Lattice constant a: calculated and measured

CsPbI3 (Pm-3m): calculated: DFT (PBEsol) 6.237 Å | experiment: 6.289 Å (cubic perovskite)
IrB (P-6m2): calculated: r2SCAN meta-GGA 3.033 Å; DFT (PBEsol) 3.018 Å | experiment: 2.815 Å (WC type)
CeAuSb2 (P4/nmm): calculated: DFT (PBEsol) 4.401 Å | experiment: 4.395 Å (tetragonal, high-temperature parent phase, 7 K, synchrotron powder XRD); 4.398 Å (tetragonal, SDW A phase, single crystal, 1.7 K, time-of-flight neutron diffraction)
AgBF5 (P4/n): calculated: r2SCAN meta-GGA 6.604 Å | experiment: 6.699 Å (diffraction)
β-LiAl: calculated: revPBE+D3 6.171 Å; PBE0 6.326 Å; DFT-LDA 6.242 Å; BEEF-vdW 6.33 Å; DFT (PBEsol) 6.32 Å; DFT (PBE) 6.355 Å; HSE06 hybrid DFT 6.328 Å; r2SCAN+D4 6.323 Å | experiment: 6.37 Å (δ, cubic); 6.36 Å; 6.373 Å (cubic); 6.38 Å (δ (B32))
SrAgAs (P63/mmc): calculated: r2SCAN meta-GGA 4.537 Å; DFT (PBE) 4.569 Å; DFT (PBEsol) 4.49 Å; DFT-LDA 4.443 Å | experiment: 4.529 Å (diffraction); 4.528 Å (powder XRD)
Cs2NiO2 (I4/mmm): calculated: DFT (PBEsol) 4.353 Å; HSE06 hybrid DFT 4.444 Å | experiment: 4.407 Å (298 K, powder X-ray diffraction)
Sr5Nb4O15 (P-3c1): calculated: HSE06 hybrid DFT 5.654 Å; B3LYP 5.706 Å; DFT-LDA 5.593 Å; DFT (PBE) 5.708 Å; DFT (PBEsol) 5.643 Å; PBE+D3 5.673 Å; BLYP 5.762 Å; PBE0 5.654 Å | experiment: 5.666 Å (293 K, diffraction); 5.655 Å (powder X-ray diffraction)
SbCl5 (P63/mmc): calculated: HSE06+D3 7.55 Å | experiment: 7.49 Å (hexagonal); 7.414 Å
Co2VGa (Fm-3m): calculated: DFT-LDA 5.624 Å; OFR2 5.691 Å; rev-vdW-DF2 5.726 Å; DFT (PBEsol) 5.684 Å; optB88-vdW 5.751 Å; B3LYP 5.805 Å; r2SCAN meta-GGA 5.718 Å; PBE0 5.767 Å | experiment: 5.779 Å; 5.783 Å (L2_1 cubic full Heusler, 300 K, powder XRD)
MgLu2Se4 (Fd-3m): calculated: DFT (PBE) 11.53 Å | experiment: 11.43 Å (powder, experimental value quoted from ICSD)
ScPt2Sn (Fm-3m): calculated: DFT (PBEsol) 6.533 Å; r2SCAN meta-GGA 6.577 Å | experiment: 6.514 Å (diffraction)